{"compound": "CuI", "space_group": "P3m1, No. 156", "system": "under biaxial strain of +2% in the (0001) plane, other dimensions fixed", "experiment": "unstrained CuI (F-43m): hole mass 1.4 m_e (from emission band temperature shift, exciton-electron collision emission)", "method": "GLLB-SC", "hole effective mass (harmonic mean over directions) [m0]": 0.622}
{"compound": "K6ZnSe4", "space_group": "P63mc, No. 186", "system": "under biaxial strain of +1.5% in the (0001) plane, other dimensions fixed", "method": "PBE", "hole effective mass (harmonic mean over directions) [m0]": 1.042, "energy relative to the unstrained structure [meV/atom]": 2.005, "⟨σ∥⟩ (tension positive) [GPa]": 0.670}
{"compound": "InTaO4", "space_group": "P-4m2", "method": "PBEsol", "hole effective mass (harmonic mean over directions) [m0]": 1.512}
{"compound": "BaZn2F6", "space_group": "P-3m1, No. 164", "method": "GLLB-SC", "remark": "doubtful", "hole effective mass (harmonic mean over directions) [m0]": 5.659}
{"compound": "ferroelectric LiNbO3", "method": "PBEsol", "hole effective mass (harmonic mean over directions) [m0]": 1.849}
{"compound": "InGaN2", "space_group": "Cm, No. 8", "system": "+3% strain along the [100] axis, no transverse cell relaxation", "method": "RPBE", "remark": "doubtful: the gap is so narrow that the bands may be inverted", "hole effective mass (harmonic mean over directions) [m0]": 0.098}
{"compound": "In3GaN4", "space_group": "C2/m, No. 12", "system": "-0.8% (001) biaxial strain", "method": "PBEsol", "remark": "doubtful", "hole effective mass (harmonic mean over directions) [m0]": 0.858}
{"compound": "LaLuSc2O6", "space_group": "R32, No. 155", "method": "r²SCAN", "hole effective mass (harmonic mean over directions) [m0]": 0.835}
{"compound": "Zn4S3Se", "space_group": "R3m, No. 160", "method": "PBE+SOC", "hole effective mass (harmonic mean over directions) [m0]": 0.371}
{"compound": "Ba4HfSnZr2O12", "space_group": "P4/mmm, No. 123", "method": "LDA", "remark": "doubtful", "hole effective mass (harmonic mean over directions) [m0]": 1.192}
{"compound": "Sn2S3Se", "space_group": "P3m1, No. 156", "method": "PBE+D3(BJ)", "hole effective mass (harmonic mean over directions) [m0]": 0.579}
{"compound": "MoS2", "system": "free-standing 2D crystal, -2.4% equibiaxial in-plane strain", "method": "non-SCC DFTB+LJ (tight binding)", "hole effective mass (harmonic mean over directions) [m0]": 0.924, "energy relative to the unstrained structure [meV/atom]": 23.03, "average in-plane stress σ2D (+ tensile, − compressive) [N/m]": -5.137}
{"compound": "Cs2Zn3N2Se", "space_group": "P6/mmm, No. 191", "method": "LDA", "hole effective mass (harmonic mean over directions) [m0]": 0.764}
{"compound": "α-FePO4", "method": "r²SCAN", "remark": "not the ground state; doubtful", "hole effective mass (harmonic mean over directions) [m0]": 3.720}
{"compound": "AgAlSeS", "space_group": "I212121", "method": "PBE", "remark": "doubtful", "hole effective mass (harmonic mean over directions) [m0]": 1.118}
{"compound": "ZnLu2S4", "space_group": "Fd-3m, No. 227", "method": "PW91", "hole effective mass (harmonic mean over directions) [m0]": 0.413}
{"compound": "TiSn2S6", "system": "free-standing 2D crystal", "method": "PBEsol", "hole effective mass (harmonic mean over directions) [m0]": 0.312}
{"compound": "Al5GaN6", "space_group": "P31m, No. 157", "method": "PBEsol", "hole effective mass (harmonic mean over directions) [m0]": 0.623}
{"compound": "Y6ScGaN8", "space_group": "C2/m, No. 12", "method": "RPBE", "hole effective mass (harmonic mean over directions) [m0]": 0.424}
{"compound": "TiPb3O6", "space_group": "P4/mmm", "method": "LDA", "remark": "doubtful", "hole effective mass (harmonic mean over directions) [m0]": 1.561}
{"compound": "KScBr4", "space_group": "Cmmm, No. 65", "system": "[001], [100] shear strain component = +4.5%", "method": "PBE", "hole effective mass (harmonic mean over directions) [m0]": 2.694, "energy relative to the unstrained structure [meV/atom]": 3.667, "shear stress τ [GPa]": 0.708}
{"compound": "Bi2O2Se", "space_group": "I4/mmm, No. 139", "system": "under 3 GPa pressure", "experiment": "Bi2O2Se (I4/mmm) at ambient pressure: hole mass 2.41 m_e (single crystal, longitudinal, ARPES)", "method": "r2SCAN+D3(BJ)", "hole effective mass (harmonic mean over directions) [m0]": 0.520}
{"compound": "HfZr3S8", "space_group": "Amm2", "method": "rSCAN", "hole effective mass (harmonic mean over directions) [m0]": 0.424}
{"compound": "BaSr2Zr3O9", "space_group": "P4/mmm", "system": "on the lattice of BaSr2Ti3O9", "method": "PBEsol", "remark": "doubtful", "hole effective mass (harmonic mean over directions) [m0]": 0.584}